formula; symmetry; case; theory; result; experiment
ordered CdS0.375Se0.625; R3m; -; HSEsol; calculated lowest direct bandgap 1.479 eV; -
AlPTeSe3; P1; -; DFT-HSE06; calculated lowest direct bandgap 1.958 eV; -
GaGeTe; C2/m; +0.75% uniaxial strain along [100]; PBE0-1/3; calculated lowest direct bandgap 1.722 eV; -
WHfK2O6; Fm-3m; -; DFT-HSE06; "calculated lowest direct bandgap 3.461 eV; shear modulus (VRH average) 121.5 GPa; Hill-averaged Young's modulus 300.7 GPa; ν_VRH 0.237; polycrystalline longitudinal sound velocity 7.146 km s⁻¹; v_t (polycrystal) 4.194 km s⁻¹"; -
ordered AlAs0.5Sb0.5; R3m; uniaxial strain ∥ [0001]: +3%; DFT (LDA); calculated lowest direct bandgap 0.208 eV; -
AlBN2; Pmc21; -; r²SCANh; calculated lowest direct bandgap 6.013 eV; -
orthorhombic tridymite (SiO2); C2221; at 3 GPa; DFT-HSE06; calculated lowest direct bandgap 7.691 eV; SiO2 (P42/mnm) at ambient pressure: optical gap = 8.75 eV (single crystal, 290 K, optical absorption threshold)
CsLi2P; R-3m; on the lattice of CsLi2As; DFT-r2SCAN; calculated lowest direct bandgap 0.970 eV; -
ZrHgAg2Te4; I-42m; -; DFT-HSE06; calculated lowest direct bandgap 1.143 eV; -
ZnMg2O3; I4/mmm; at p = 4 GPa; DFT-HSE06; calculated lowest direct bandgap 5.392 eV; -
RhK2CsCl6; R-3; at p = 6 GPa; DFT-r2SCAN; calculated lowest direct bandgap 2.197 eV; -
CdIn2Te4; I4/m; -; WC; calculated lowest direct bandgap 0.581 eV; CdIn2Te4 (I-4): smallest direct gap = 1.25 eV (293 K, unpolarized, optical absorption)
InNaRb2Br4; P2/m; -; DFT-PBEsol; calculated lowest direct bandgap 2.865 eV; -
Na2CuSbS4; I-42m; -; GW (G₀W₀@HSE06); calculated lowest direct bandgap 2.193 eV; -
cubic Ca2Sn; Fm-3m; -; DFT-HSE06; calculated lowest direct bandgap 1.219 eV; Ca2Sn (Pnma): band gap = 0.9 eV (298 K, from conductivity slope or optical absorption edge, not stated which)
YSrNO; P4/mmm; -; HSE12s; calculated lowest direct bandgap 1.724 eV; -